Crystal & Symmetry & Case & Method & Cell volume per atom [Å3/atom] & experiment \\
\hline
ordered Na₀.₅Li₀.₅BeN & P2/c, No. 13 & - & r2SCAN+rVV10 & 12.7 & - \\
CrRe₃Co₂B₃ & Amm2, No. 38 & no spin & DFT (r2SCAN) & 10.0 & - \\
Rb2TiSb2S6 & P-1 & - & r2SCAN+rVV10 & 27.1 & - \\
ScTa2B4 & Immm & - & DFT-PBE & 10.7 & - \\
Ba2MnTeO6 & Fm-3m & - & r2SCAN+U & 13.9 & volume = 13.82 Å³/atom (2 K, diffraction) \\
CsPbBi & Pc, No. 7 & - & DFT (r2SCAN) & 44.3 & - \\
SrZnSbH & P4/nmm & - & DFT (r2SCAN) & 21.5 & - \\
Rb₉Cr₂P₄H₅ & C2/m, No. 12 & - & r2SCAN+rVV10 & 27.7 & - \\
Cd₅Ni₂O₈ & Immm, No. 71 & - & DFT (r2SCAN) & 12.5 & - \\
ZrNi₄Si₂ & P4₂/mnm, No. 136 & no spin & DFT (r2SCAN) & 12.5 & - \\
LiCeOs₂B₈ & Amm2, No. 38 & - & DFT (r2SCAN) & 10.0 & - \\
Gd3NCl6 & C2/m & - & r2SCAN+rVV10 & 23.8 & - \\
Li₄GeSe₄ & I222, No. 23 & - & HSEsol & 21.8 & - \\
AcAsSe & P2₁/m, No. 11 & - & r2SCAN+rVV10 & 28.2 & - \\
Ba2Zn2Pt2F3 & P4/nmm & - & DFT (r2SCAN) & 19.2 & - \\
NdCd₂ & Fd-3m, No. 227 & - & DFT-PBE & 25.6 & - \\
CsAgH₂ & C2/c, No. 15 & - & DFT (r2SCAN) & 22.4 & - \\
RbOH·2H2O & P42mc & - & r2SCAN+rVV10 & 9.2 & - \\
ThCoAl₂Si & I4mm, No. 107 & - & DFT (r2SCAN) & 17.7 & - \\
NbI₃Br₂ & P-1, No. 2 & - & r2SCAN+D4 & 37.0 & - \\
VCl2·2H2O & Cmcm & - & r2SCAN+rVV10 & 11.7 & - \\
Rb2HgTe2 & Ibam & - & r2SCAN+rVV10 & 41.0 & - \\
Tm(OH)₃ (thulium hydroxide) & Pna2₁, No. 33 & - & optB86b-vdW & 9.7 & - \\
BaUHg₆ & P-6m2, No. 187 & - & DFT-PBE & 27.6 & - \\